Computed values

With BEEF-vdW, we obtain for RbKSc2As2O (space group #107) a calculated band gap of 0.00 eV.
Calculations on H6InGaN2F6 (space group #8) ((001) biaxial strain, ε = -2%) with HSE06@PBE yield a calculated band gap of 6.81 eV.
With SevenNet-0 (machine-learned potential), we obtain for CF2O3S2 (space group #152) (remark: doubtful: it includes the strain energy of another functional's geometry) a formation energy of -0.89 eV per atom.
Calculations on La5AgS8 (space group #82) with GGA-PBEsol yield a volume of 22.5 Å³ per atom.
With r2SCAN meta-GGA, we obtain for Cs4IrS4 (space group C2/m) (-1.5% uniaxial strain along [100]) (remark: not the ground state) a largest spin moment on one atom of 1.378 μB, an energy relative to the unstrained cell of 0.393 meV/atom and a uniaxial stress, positive in tension of -0.231 GPa.
Calculations on In2B2P3As (space group #156) with rev-vdW-DF2 yield a volume of 18.1 Å³ per atom.
Calculations on MgCu2SiSSe3 (space group #8) with GGA-PBEsol (remark: doubtful) yield a mean electronic relative permittivity of 8.173 and a long-wavelength refractive index (mean over directions) of 2.859.
With r2SCAN meta-GGA, we obtain for ferric antimonate (FeSbO4) (space group #109) ((001) biaxial strain, ε = +2.4%) a volume of 11.4 Å³ per atom.
With HSEsol, we obtain for actinium sesquioxide (Ac2O3) (space group #164) a calculated smallest direct gap of 5.115 eV.
With HSE12s, we obtain for IrGa (space group #14) a calculated band gap of 0.00 eV.
With MS-B86bl, we obtain for Ti4RuRh (space group #123) (remark: doubtful: the cell isn't fully relaxed) a volume of 15.3 Å³ per atom.
With GGA-PBEsol, we obtain for Ta8Ru3Zn (space group #123) a lowest optical phonon at the zone centre (negative if imaginary) of 44.35 cm⁻¹.
Calculations on CoPtNiSi6 (space group #156) with DFT-LDA (remark: doubtful: it includes the strain energy of another functional's geometry) yield a formation energy of -0.52 eV per atom.
Calculations on WCo5 (space group #65) ((001) biaxial strain, ε = +2.4%) with r2SCAN meta-GGA yield a magnetic moment of 0.97 μB per atom.
Calculations on LiGe2 (space group R-3m) (+3% uniaxial strain along [0001], other dimensions held) with r2SCAN meta-GGA yield a density of states within about 0.2 eV of the Fermi level of 0.343 states/eV per atom, a mean Fermi velocity of 6.805 10⁵ m/s, an energy relative to the unstrained cell of 2.545 meV/atom and a uniaxial stress, positive in tension of 1.598 GPa.
With GGA-PBEsol, we obtain for CdZnSe2 (space group P3m1) a calculated band gap of 0.64 eV. In experiments on CdZnSe2 (alloy, F-43m), the band gap is 2.1 eV (experimental value quoted from Adachi's 2009 compilation).